Computed values

compound; space group; case; functional; remark; result; measured
BN; No. 187; -; GFN1-xTB (tight binding); without LO-TO splitting; ω_max(Γ) 1255 cm-1; BN (hexagonal, AA' stacking, P63/mmc): highest zone-centre phonon = 1366 cm⁻¹ (Raman spectroscopy)
NiPdCoMn; No. 25; +1.5% biaxial strain in the (001) plane; DFT-PBEsol; -; "unit-cell parameter a 2.675 Å; lattice parameter b 3.611 Å; c lattice constant 5.149 Å; mass density 9.316 g/cm³; mean nearest-neighbor separation 2.456 Å; minimum first-shell distance around Mn 2.407 Å"; -
Pt2TlZn; P4/mmm; on the lattice of Pt2CdZn; DFT (LDA); -; "density of states within about 0.2 eV of the Fermi energy 0.383 states/eV per atom; average v_F 6.039 10⁵ m/s"; -
PtCoHfSi2; No. 67; -; PET-OMat-S (machine-learned potential); -; cell volume per atom 15 Å^3/atom; -
Al2InScO6; No. 146; -; MACE-MPA-0 (machine-learned potential); without LO-TO splitting; ω_max(Γ) 668 cm-1; -
Ni3CoSi8; No. 166; -2% uniaxial strain along [100]; DFT (LDA); -; ⟨ε_⊥⟩ 0.637 %; -
1T-TiSe2; -; +3% biaxial strain in the (0001) plane, other dimensions held; DFT (LDA); without LO-TO splitting; ω_max(Γ) 290 cm-1; -
Sn5ZnO6; -; freestanding sheet; HSE06@PBE; -; computed band gap 3.5 eV; -
Tl2CaSi2; No. 99; +1% biaxial strain in the (110) plane, other dimensions held; DFT-PBEsol; -; "mean nearest-neighbor separation 2.846 Å; minimum first-shell distance around Si 2.754 Å; longest Si–X distance (X = first-shell neighbor) 3.268 Å"; -
GaIn5As6; No. 6; -; PET-OMAD-S (machine-learned potential); -; "shear modulus (VRH average) 26.01 GPa; VRH-averaged elastic modulus E 67.24 GPa"; -
purple gold (Al2Au); -; -; WC; -; cell volume per atom 18 Å^3/atom; volume = 18.00 Å³/atom (diffraction)
Ge3C; No. 12; +1% biaxial strain in the (010) plane; DFT-r2SCAN; -; computed band gap 0.0 eV; -